DFT results

The neutral V_Ir defect in AgIrCa2C [P4/mmm] (30 atoms per supercell) was studied in r2SCAN+SOC, where its density of states within about 0.4 eV of the Fermi energy equals 0.348 states/eV per atom. Within HSE12s, TaHf3S2Te5Se [Pm] is found to have a density of states within about 0.4 eV of the Fermi energy of 0.301 states/eV per atom. Within HISS, Al8Cu3Ag2 [Cmmm] is found to have a density of states within about 0.4 eV of the Fermi energy of 0.208 states/eV per atom. AgP2F12 [P-1] was studied in HSE06+D3(BJ), where its density of states within about 0.4 eV of the Fermi energy equals 0.179 states/eV per atom. Zn substituting for In in Ni3InN [Pm-3m] (1 in 8) was studied in DFT-HSE06, where its density of states within about 0.4 eV of the Fermi energy equals 0.239 states/eV per atom. The Hf_Nb defect in Al3PdNb2 [P63/mmc] (1/12 substitution) was studied in DFT-HSE06, where its density of states within about 0.4 eV of the Fermi energy equals 0.315 states/eV per atom. copper(III) oxide [Cmmm] was studied in DFT-PBEsol, where its density of states within about 0.4 eV of the Fermi energy equals 0.646 states/eV per atom, its spin polarization ratio near the Fermi energy equals -2.33 % and its largest single-site spin moment (m_max) equals 0.166 μB. The neutral V_Nb defect (site 3 of 3) in Nb5TiC3 [R3] (36 atoms per supercell) was studied in HSE12, where its density of states within about 0.4 eV of the Fermi energy equals 0.388 states/eV per atom. A substitutional vanadium impurity at the zirconium site (site 3 of 3) in WTaZr3C5 [R3m] (1/12 substitution) was studied in r2SCAN+SOC, where its density of states within about 0.4 eV of the Fermi energy equals 0.228 states/eV per atom. Within OFR2, tetragonal tin monoxide is found to have a density of states within about 0.4 eV of the Fermi energy of 0.050 states/eV per atom. The neutral H_i defect in ordered Zr0.75Ti0.25N [I4/mmm] (32 atoms per supercell) was studied in DFT-PBEsol, where its density of states within about 0.4 eV of the Fermi energy equals 0.373 states/eV per atom. Within HSE03, the neutral La_i defect in Zn2Pt3La2 [P21/m] (28 atoms per supercell) is found to have a density of states within about 0.4 eV of the Fermi energy of 0.453 states/eV per atom. Within DFT-PBEsol, L12 Pt3Mn [Pm-3m] is found to have a density of states within about 0.4 eV of the Fermi energy of 0.841 states/eV per atom, a spin polarization ratio near the Fermi energy of 37.93 % and a largest single-site spin moment (m_max) of 3.768 μB. Experiment gives Pt3Mn (Pm-3m) an ordered moment of 3.6 μB (for Mn, 77 K, neutron diffraction with magnetization). Within DFT-PBEsol, CrTi3HfC5 [R3m] is found to have a density of states within about 0.4 eV of the Fermi energy of 0.384 states/eV per atom. TiVAl2 [I4/mmm] was studied in DFT-PBEsol, where its density of states within about 0.4 eV of the Fermi energy equals 0.723 states/eV per atom. The Zr_Ti defect in Ti3MgN [R-3m] (1/21 substitution) was studied in DFT-HSE06, where its density of states within about 0.4 eV of the Fermi energy equals 0.490 states/eV per atom.